Computed values

crystal & symmetry & case & experimental value & theory & remark & result \\
\hline
wurtzite AlAs & - & - & AlAs (F-43m): volume 22.67 Å³/atom (diffraction) & PBE & - & cell volume per atom 24 Å³/atom \\
NaNbO3 & R3c & - & NaNbO3 (Pbcm): band gap 3.4 eV (approximate typical value) & LDA & doubtful & calculated bandgap 2.7 eV \\
high quartz (SiO2) & - & - & - & TPSS & doubtful & hole eff. mass (directional harmonic avg.) 2.667 m_e \\
ordered Ga0.5Al1.5O3 & R3, #146 & - & - & PBE & - & cell volume per atom 9 Å³/atom \\
Nb2CO & P-6m2 & at 15 GPa & - & PBEsol & - & density of electronic states g(E) within roughly 0.2 eV on either side of the Fermi level 0.128 states/eV per atom \\
SrInVO4 & I4mm, #107 & at 7.5 GPa & - & r2SCAN & doubtful: the cells may be in different spin or electronic states, so their differences needn't come from the stated change & ΔV/V -7.380 % \\
MnFe2CoNi8 & Pmm2, #25 & -0.8% (010) biaxial strain & - & PBE & - & d_max from Co to its first coordination shell 2.553 Å; lattice strain Δd/d_0 of the (010) planes 0.837 % \\
VSSe & P-6m2 & spins alternating (0001) planes & - & PBE+D3(BJ) & - & total magnetic moment per atom 0.0 μ_B/atom \\
NbWMo2Se8 & P-6m2, #187 & -0.75% strain applied along the [1-100] axis & - & GFN1-xTB (tight binding) & doubtful: it relaxed to a cell whose proportions differ from the given one's by over 8% & density of electronic states g(E) within roughly 0.4 eV on either side of the Fermi level 0.341 states/eV per atom; energy relative to the unstrained structure 0.388 meV per atom; uniaxial stress (tension positive) -0.952 GPa \\
ordered GeS1.5Se0.5 & - & freestanding sheet & - & PBEsol & doubtful & E_vac − E_CBM 5.8 eV \\
Ag2CoAl & P4/mmm, #123 & - & - & rev-vdW-DF2 & - & lowest q = 0 optical phonon frequency ν_opt (minus sign if imaginary) 76.83 cm-1 \\
Mg3Zn3SSe5 & Cm, #8 & +0.75% (001) biaxial strain & - & PET-OMAD-S (machine-learned potential) & - & energy relative to the unstrained structure 0.845 meV per atom; mean in-plane normal stress in the tension-positive convention 0.744 GPa \\
MnMgSSe & - & freestanding sheet & - & PBEsol & not the ground state & total magnetic moment per atom 1.2 μ_B/atom \\
HgZnSeTe & R3m, #160 & - & - & PBE & - & volumetric mass density 6.553 g/cm^3; nearest-neighbor distance averaged over all atoms 2.585 Å; a 4.398 Å; mean bond length between the Hg site and its 4 nearest neighbours 2.750 Å \\
GeSb2S2Te2 & R3m & +3% biaxial strain in the (0001) plane, other dimensions held & - & HSE06 & - & calculated lowest direct band-gap energy E_dir 0.816 eV \\
MoFeB8 & C2/m & -2.25% uniaxial strain along [010] & - & revPBE & - & density of electronic states g(E) within roughly 0.2 eV on either side of the Fermi level 0.122 states/eV per atom \\
BaAg4La & F-43m, #216 & - & - & PBEsol & - & formation energy from the elements -0.1 eV per atom \\
ZrMn4Al8 & I4/mmm & - & - & r2SCAN & - & density of electronic states g(E) within roughly 0.4 eV on either side of the Fermi level 0.533 states/eV per atom \\
Co4HfZrSi4 & Cmmm, #65 & [001], [100] shear strain component = +2.25% & - & PET-OMat-S (machine-learned potential) & - & energy relative to the unstrained structure 1.713 meV per atom; shear stress component 1.795 GPa \\
BaSrMn2O6 & P-6m2, #187 & nonmagnetic calculation & - & r2SCAN & - & total energy relative to the ferromagnetically initialized calculation 1478 meV per Mn atom \\
α-SnO & - & +1.6% biaxial strain parallel to (100), zero out-of-plane strain & - & LDA & - & lowest q = 0 optical phonon frequency ν_opt (minus sign if imaginary) 110.1 cm-1 \\
PbSiC2 & P3m1, #156 & - & - & LDA & - & formation energy from the elements 0.9 eV per atom \\
RhPt2Pd2Au3 & P2/m, #10 & -1% (001) biaxial strain & - & PBE & - & cell volume per atom 16 Å³/atom \\
CoPtNi2 & R3m, #160 & - & - & EAM (force field) & - & lowest q = 0 optical phonon frequency ν_opt (minus sign if imaginary) 67.64 cm-1 \\
H4MgZnO4 & C2/m, #12 & +0.75% strain applied along the [010] axis & - & PET-OMat-S+D3(BJ) (machine-learned potential) & - & cell volume per atom 8 Å³/atom \\
Mg4S2SeTe & P3m1 & - & - & AM05 & doubtful: it includes the strain energy of another functional's geometry & formation energy from the elements -1.1 eV per atom \\
ordered ReS1.5Se0.5 & P3m1, #156 & fixed W2S3Se cell & - & PBE+D3(BJ) & - & nearest-neighbor distance averaged over all atoms 2.416 Å; mean bond length between the Re site and its 6 nearest neighbours 2.437 Å \\
SnPb2SiO8 & Cmm2, #35 & - & - & SevenNet-0+D3(BJ) (machine-learned potential) & without LO-TO splitting & highest Γ-point phonon frequency 729 cm-1 \\
ZrSiN2 & P4/mmm & - & - & PET-MAD-S 1.6 (machine-learned potential) & - & formation energy from the elements -0.7 eV per atom \\
BaSrCu4O4 & I-4m2 & - & - & PBEsol & - & calculated lowest direct band-gap energy E_dir 1.586 eV \\
NbWS2Se2 & P3m1, #156 & - & - & GFN1-xTB (tight binding) & doubtful: it relaxed to a cell whose proportions differ from the given one's by over 8% & cell volume per atom 17 Å³/atom \\
Ga3P2As & I-4m2, #119 & fixed In3P2As cell & - & GFN1-xTB (tight binding) & - & B_0 28 GPa \\